Calculated properties

Experiment gives KPF6 (Pa-3) a volume of 14.32 Å³/atom (diffraction). KPF6 (P4/nmm, tetragonal) was studied in r2SCAN+rVV10, where its volume equals 14.2 Å³/atom. Within DFT-r2SCAN, Pd8In2Se (P4/mmm) is found to have a volume of 16.3 Å³/atom. Pt3KCsSe4 (Cmme, orthorhombic) was studied in r2SCAN+rVV10, where its volume equals 26.9 Å³/atom. Within r2SCAN+D4, WTe2Cl4 (Cm, monoclinic) is found to have a volume of 29.7 Å³/atom. PbLi2I4 (P3m1, trigonal) was studied in optB86b-vdW, where its volume equals 36.7 Å³/atom. SnPtPd2 (P4/mmm, tetragonal) was studied in DFT-r2SCAN, where its volume equals 16.1 Å³/atom. La2CoVO6 (P21/c) was studied in r2SCAN+U, where its volume equals 12.1 Å³/atom. Ga4SrAs4 (P-3m1, trigonal) was studied in DFT-PBE, where its volume equals 24.6 Å³/atom. PtCo7 (P-6m2, hexagonal) was studied in DFT-PBE, where its volume equals 11.6 Å³/atom. WMnI5 (Cmme, orthorhombic) was studied in r2SCAN+U+rVV10, where its volume equals 40.0 Å³/atom. In experiments on Mg3BN3 (P63/mmc), the volume is 12.46 Å³/atom (diffraction). Mg3BN3 (P6_3/mmc, hexagonal) was studied in DFT-PBEsol, where its volume equals 12.4 Å³/atom. GeNb3Se6 (P6_3/mcm, hexagonal) was studied in DFT-r2SCAN, where its volume equals 22.4 Å³/atom.